Q: What does DSH give for CS2 (carbon disulphide) (space group Cmce) (+4.5% (010) biaxial strain)?
A: The calculated smallest direct gap is 6.241 eV.

Q: What does DFT (LDA) give for ordered Cd0.5Zn0.5Se (space group Pmc21)?
A: The hole mass (harmonic mean over directions) is 0.170 m_e.

Task: estimate the SevenNet-0 (machine-learned potential) result for Co5Ru2 (space group C2/m) (remark: without LO-TO splitting).
Answer: highest zone-center phonon frequency 237 cm-1

Q: What does AM05 give for Sr4N2FI (space group R-3m) (remark: doubtful: it includes the strain energy of another functional's geometry)?
A: The formation energy is -1.77 eV/atom.

Task: estimate the PBEsol+DMFT result for BaFe2P4O14 (space group C2/c) (remark: not the ground state).
Answer: largest lasting moment of a d shell in the paramagnet 4.733 μB and largest instantaneous moment of a d shell 4.758 μB

Q: What does DFT-r2SCAN give for TiNi2Si3 (space group R3m) (at 3 GPa)?
A: The lattice constant a is 3.812 Å, the lattice constant c is 19.15 Å, the density is 5.155 g/cm³, the mean distance to the nearest neighbour is 2.329 Å, the shortest distance from Si to its first shell of neighbours is 2.304 Å and the longest distance from Si to its first shell of neighbours is 2.735 Å.

Q: What does HISS+SOC give for Mg3La3RuPd2 (space group P-62m)?
A: The density of states within about 0.2 eV of the Fermi level is 0.557 states/eV per atom.

Q: What does DFT-PBEsol give for La3RuSn (space group Pm-3m) (external pressure of 1 GPa)?
A: The volume is 30.4 Å³/atom.

Task: estimate the DFT-r2SCAN result for ZrSiC2 (space group P-4m2) (remark: without LO-TO splitting).
Answer: highest zone-center phonon frequency 738 cm-1

Task: estimate the HSE06+D3 result for Ga3AlSe3S (space group P3m1) (-1.5% biaxial strain in the (0001) plane).
Answer: calculated smallest direct gap 2.662 eV, energy relative to the unstrained cell 4.785 meV/atom and mean in-plane stress, positive in tension -2.003 GPa

Task: estimate the DFT-PBEsol result for Ni2Co3 (space group I4/mmm).
Answer: net magnetic moment 1.23 μB/atom
When Co0.6Ni0.4 (alloy, Fm-3m) is measured, the saturation moment per atom is 1.33 μB.

Q: What does rev-vdW-DF2 give for SnZnSeTe (space group P63mc)?
A: The volume is 30.2 Å³/atom.

Task: estimate the DFT-PBEsol result for Mg4AuCu2Al (space group C2/m) (+1.5% shear deformation between [100] and [010]).
Answer: mean distance to the nearest neighbour 2.715 Å, shortest distance from Au to its first shell of neighbours 2.704 Å and longest distance from Au to its first shell of neighbours 2.777 Å

Q: What does DFT-PBEsol give for InAl2As3 (space group Imm2) (+2% [001] uniaxial strain) (remark: doubtful)?
A: The static dielectric constant is 13.4.

Task: estimate the PBEsol+DMFT result for TiPdPb (space group F-43m).
Answer: calculated band gap 0.28 eV

Q: What does rSCAN give for BaSrZr2O6 (space group Imm2) (remark: doubtful)?
A: The hole mass (harmonic mean over directions) is 2.392 m_e.

Q: What does DFT-PBEsol give for Rb3NbO4 (space group I-42m) (+4.5% (100) biaxial strain)?
A: The calculated band gap is 3.22 eV.

Task: estimate the MACE-MPA-0 (machine-learned potential) result for Ni2CuAl3 (space group P3m1) (on the lattice of Ni2AgAl3).
Answer: shear modulus (Hill average) 31.32 GPa, Young's modulus (Hill average) 82.31 GPa, elastic constant C11 99.41 GPa, elastic constant C12 56.26 GPa, elastic constant C13 46.29 GPa and elastic constant C33 184.6 GPa

Task: estimate the DFT-r2SCAN result for TiTaFeNi (space group F-43m) (remark: doubtful).
Answer: density 10.24 g/cm³, mean distance to the nearest neighbour 2.625 Å, lattice constant a 6.062 Å and mean distance from the Ni site to its 8 nearest neighbours 2.625 Å

Q: What does DFT-PBEsol give for Co5Ir (space group P4/mmm) (-1.5% (001) biaxial strain)?
A: The strain normal to the (001) plane is 2.062 %.

Task: estimate the DFT-PBEsol result for AuZn3 (space group Pmm2).
Answer: density of states within about 0.2 eV of the Fermi level 0.225 states/eV per atom, mean Fermi velocity 12.00 10⁵ m/s, shear modulus (Hill average) 40.55 GPa, Young's modulus (Hill average) 109.2 GPa, Poisson's ratio (Hill average) 0.347 and longitudinal speed of sound in a polycrystal 3.948 km/s

Q: What does DFT-r2SCAN give for SrCaPt4Sb4 (space group P4mm) (+4.5% equibiaxial strain in (001), other strain components zero)?
A: The mean distance to the nearest neighbour is 2.875 Å, the shortest distance from Sb to its first shell of neighbours is 2.694 Å and the longest distance from Sb to its first shell of neighbours is 2.785 Å.

Q: What does DFT-HSE06 give for SrTiO3 (STO) (space group Amm2)?
A: The calculated smallest direct gap is 3.738 eV.
When SrTiO3 (cubic perovskite, Pm-3m) is measured, the smallest direct gap is 3.77 eV (single crystal, 300 K, spectroscopic ellipsometry).

Q: What does rev-vdW-DF2 give for SrIn2O4 (strontium indate) (space group I4/mmm)?
A: The elastic Debye temperature is 390.2 K.